DFT results

In experiments on SrSi (Cmcm), the volume is 27.64 Å³/atom (diffraction). We ran DFT-PBE on CrB-type SrSi [Cmcm] and found that its volume is 28 Å³ per atom. When Pd3Ir3GeSi2 [P-6] is calculated with DFT-PBEsol, the volume is 14 Å³ per atom. We ran DFT (LDA) on Cu$_{2}$VN$_{2}$Br [P$\bar{6}$m2] and found that its volume is 11 Å³ per atom. When 2H-Si$_{0.5}$Ge$_{0.5}$ (-1.5% strain applied along the [11$\bar{2}$0] axis) is calculated with Tersoff (force field), the volume is 21 Å³ per atom. As measured, unstrained Cs2HgO2 (I4/mmm) has a volume of 27.46 Å³/atom (diffraction). We ran PET-MAD-S 1.6 (machine-learned potential) on Cs$_{2}$HgO$_{2}$ [I4/mmm] ((001) in-plane biaxial strain of +1%) and found that its volume is 29 Å³ per atom. Experiment gives Ta (Im-3m) a volume of 18.06 Å³/atom (diffraction). We ran DFT-r2SCAN on Ta [Im$\bar{3}$m] and found that its volume is 18 Å³ per atom. As measured, Ba2YNbO6 (Fm-3m) has a volume of 14.99 Å³/atom (diffraction). When Ba$_{2}$YNbO$_{6}$ [Fm$\bar{3}$m] is calculated with DFT-PBEsol, the volume is 15 Å³ per atom. When MnFe$_{2}$Co [P3m1] is calculated with MEAM (force field), the volume is 12 Å³ per atom.